Simulation summary

Crystal, Space group, Case, Functional, Remark, Result, experiment
Cd2ZnSSe2 (110), "Cmc21, no. 36", 12.4 Å thick film, PBEsol, -, surface energy σ 0.75 J/m^2, -
Mo3Co2PtAl2, "Pm, no. 6", "neutral Al antisite on the Pt site, 32-atom host supercell", PBEsol, -, "avg. 1NN radial relaxation around the defect (+ outward, − inward) -0.001 Å; largest displacement magnitude among host-lattice atoms 0.109 Å", -
WMo4S4Se6, -, "Br-on-Se substitution (site 1 of 6) in a sheet, on 1 of 12 sublattice sites", HSE06, -, theoretical widest gap in the density of states around E_F 1.348 eV; theoretical ε(lowest unoccupied) − ε(highest occupied) 0.000 eV, -
La2Cu9Mn3P7, "P-6, no. 174", -, r2SCAN, not the ground state, mean density of states in a window of roughly ±0.4 eV centred on E_F 0.212 states/eV per atom; spin polarization P close to the Fermi level -0.98 %; max. atomic spin moment m_s 4.146 μ_B, -
Na3Ag2AuC6, "C2/m, no. 12", -, PET-OMat-S (machine-learned potential), -, Hill shear modulus 19.63 GPa; modulus of elasticity (Hill average) 51.01 GPa; maximum phonon frequency at Γ (simulation cell) 1983 cm-1; mixing energy relative to NaAgC2 and NaAuC2 in the P4/mmm structure -1.363 meV per atom; ν_H 0.299; aggregate compressional wave velocity V_P 4.124 km/s, -
Hg4ZnSeTe4, "I-4, no. 82", "neutral Te monovacancy, 30-atom host supercell", HSE12s, -, theoretical widest gap in the density of states around E_F 1.103 eV; theoretical ε(lowest unoccupied) − ε(highest occupied) 1.103 eV, -
MnNi2S6, C2/m, "sheet, 2 layers", PBEsol+DMFT, -, largest long-lived d-shell local moment in the paramagnetic state 3.103 μ_B; max. instantaneous d moment 3.349 μ_B, -
Sc2Bi3SbTe9, "P1, no. 1", "neutral Bi monovacancy (site 3 of 3), 30-atom supercell, elemental reference states", LDA, doubtful: it includes the strain energy of another functional's geometry, defect formation energy 2.61 eV, -
BaScAuTe3, Cmcm, -, AM05, -, volume 29.6 Å³ per atom, -
PbSrHfS4, "Cmmm, no. 65", -, r2SCAN, -, formation energy -1.57 eV per atom, -
Zr3NbS8, "R-3m, no. 166", "neutral S monovacancy (next to 1 Nb and 2 Zr), 24-atom supercell, elemental reference states", HSE06, doubtful: it includes the strain energy of another functional's geometry, defect formation energy 3.04 eV, -
scheelite rubidium perrhenate (001), -, 13.0 Å thick film, N12-SX, -, conduction band minimum below the vacuum level 2.70 eV, -
PtPd9Ag2, P4/mmm, "neutral Ag-on-Pd antisite (site 4 of 4), 24-atom cell", PBEsol, -, mean density of states in a window of roughly ±0.4 eV centred on E_F 1.259 states/eV per atom, -
In5PAsSb3, Imm2, "(010) surface, 8.9 Å film", r2SCAN, -, ⟨d_NN⟩ 2.687 Å; film thickness measured between the outermost atomic centers 7.893 Å; shortest interatomic contact 2.529 Å, -
WMoPtAl9, "P312, no. 149", "neutral Al monovacancy (site 2 of 4), 36-atom supercell, elemental reference states", r2SCAN, -, defect formation energy 1.52 eV, -
Zn2SeTe, "P3m1, no. 156", "Sb-on-Te substitution (site 3 of 4), on 1 of 12 sublattice sites", PBEsol, -, ΔE_sub 1.33 eV, -
MnRhCoZn, "F-43m, no. 216", -, r2SCAN, doubtful; without LO-TO splitting, highest Γ-point phonon frequency 231 cm-1, -
Ca6YSe8, I4/mmm, "Hf substituting for Ca, 1 in 12", r2SCAN+SOC, doubtful: it includes the strain energy of another functional's geometry, ΔE_sub -0.96 eV, -
SrH2O2, "Pnma, no. 62", -, HISS, -, theoretical widest gap in the density of states around E_F 6.877 eV; theoretical ε(lowest unoccupied) − ε(highest occupied) 6.877 eV, -
Zn3Ga3Al, "R-3, no. 148", "neutral Zn antisite on the Ga site, 28-atom supercell, elemental reference states", LDA, doubtful: it includes the strain energy of another functional's geometry, defect formation energy 0.13 eV, -
Ga5P3As2, Imm2, "(100) surface, 5.9 Å film", HSE06, -, theoretical E_gap 0.99 eV, "bulk GaAs0.4P0.6 (alloy, F-43m): band gap 2.1 eV (300 K)"
TaVPt2, "C2/m, no. 12", -, PBEsol, -, formation energy -0.62 eV per atom, -
AgCu3Ni2Sn2, R-3m, "(11-20) surface, 4.3 Å film", HSE06, doubtful, mean density of states in a window of roughly ±0.2 eV centred on E_F 0.298 states/eV per atom, -
CdI2-type silicon disulfide, "P-3m1, no. 164", "Mn-on-Si substitution, on 1 of 9 sublattice sites", LDA, -, total spin magnetic moment of the cell 3 μ_B; max. atomic spin moment m_s 2.697 μ_B, -